| crystal | symmetry | system | theory | remark | result | observed |
|---|---|---|---|---|---|---|
| Zr2Ti2C3N | R3m | - | r²SCAN | - | lattice constant a 3.195 Å; lattice constant c 31.10 Å | - |
| rock-salt PbSe | Fm-3m | neutral Pb vacancy, 32-atom cell | r²SCAN | doubtful | net spin moment of the cell 0.314 μB; largest spin moment on one atom 0.015 μB | - |
| rubidium iron chloride RbFeCl3 | P6_3/mmc, #194 | - | PBEsol | - | density of states within about 0.2 eV of the Fermi level 0.975 states/eV per atom; spin polarisation near the Fermi level -100 %; largest spin moment on one atom 3.416 μB | ordered moment 2 μB (for Fe, 1.6 K, neutron powder diffraction) |
| ZnHgSeTe | R3m | neutral Hg interstitial, 28-atom cell, from the pure elements | PET-OMAD-S+D3(BJ) (machine-learned potential) | - | formation energy 1.5 eV | - |
| TaCuAl10 intermetallic | P-1, #2 | - | PBE | - | density of states within about 0.4 eV of the Fermi level 0.424 states/eV per atom | - |
| tetragonal PbTiO3 | P4mm | Ta substituting for Ti, 25% Ta | HSE06 | - | computed widest gap near the Fermi level 2.343 eV; computed gap between filled and empty levels 0.420 eV; net spin moment of the cell 0.996 μB; largest spin moment on one atom 0.717 μB | - |
| CuTe | - | Cl substituting for Te in a sheet, 12.5% Cl | PBEsol | doubtful | work function 4.6 eV | - |
| GaAs (gallium monoarsenide) | - | neutral Ga-site vacancy, supercell of 32 atoms | PBEsol | doubtful: the moment doesn't fit the electron count, so bands are partly filled on this k-mesh | net spin moment of the cell 1.647 μB; largest spin moment on one atom 0.085 μB | - |